[LDA] simple cubic Sb: density of states within about 0.2 eV of the Fermi level = 0.469 states/eV per atom, mean Fermi velocity = 16.30 10⁵ m/s
[MACE-MPA-0 (machine-learned potential)] orthorhombic CdVO3 (Cmcm): bulk modulus = 85 GPa
[PBEsol] orthorhombic AgCu2Sn (Amm2), (100)-plane biaxial strain: +0.75%: longest distance from Cu to its first shell of neighbours = 3.091 Å
[r2SCAN] hexagonal Sn3As4 (P63/m): volume = 32.9 Å³ per atom
[rev-vdW-DF2] GeSb2Te4, 2D sheet: calculated band gap = 0.37 eV
[PBEsol] monoclinic MoSnPt2S8 (C2/m): density of states within about 0.4 eV of the Fermi level = 0.383 states/eV per atom, spin polarisation near the Fermi level = 25.00 %, largest spin moment on one atom = 1.034 μB
[LDA] rhombohedral KYS2 (R-3m): volume = 24.2 Å³ per atom [measured: volume 25.54 Å³/atom (293 K, diffraction)]
[CHGNet 0.3.0 (machine-learned potential)] cubic BaTiO3, (110)-plane biaxial strain: -3%: volume = 12.7 Å³ per atom [measured: unstrained BaTiO3 (Pm-3m): volume 13.61 Å³/atom (diffraction)]